First-principles data

Crystal, Space group, System, Method, Remark, Result, observed
Co3Pt2Pd2, I4/mmm, -, EAM (force field), doubtful: it relaxed to a cell whose proportions differ from the given one's by over 8%, V/N 13.0 Å3/atom, -
3C-SiC, F-43m, +0.5% biaxial strain in the (001) plane, Tersoff (force field), -, V/N 10.4 Å3/atom, unstrained SiC (F-43m): volume = 10.35 Å³/atom (diffraction)
Pb2ZrSnO6, P4/mmm, -, DFT-PBEsol, -, V/N 13.9 Å3/atom, -
monoclinic MnSb2S4, C2/m, under biaxial strain of +1.5% in the (001) plane, r2SCAN+rVV10, -, net magnetic moment μ 0.71 Bohr magnetons per atom, -
Ta, Im-3m, -, DFT-PBEsol, -, crystallographic density D_x 17.04 g/cm3; avg. NN distance r_NN 2.840 angstrom; lattice constant a 3.279 angstrom; avg. NN distance at the Ta site (8 neighbors) 2.840 angstrom, "density = 16.6 g/cm³ (cubic), a = 3.3 Å (bcc, bulk)"
La2MnAlO6, P4/mmm, at 5 GPa, DFT (LDA), doubtful, DOS spin polarization near E_F -8.69 %; maximum spin magnetic moment on a single atom 3.381 Bohr magnetons, -
SrZnSn2O6, R3, -, DFT-PBEsol, without LO-TO splitting, ω_max(Γ) 638 cm⁻¹, -
orthorhombic NbMoPt2, Pmm2, -, DFT-r2SCAN, -, V/N 15.6 Å3/atom, -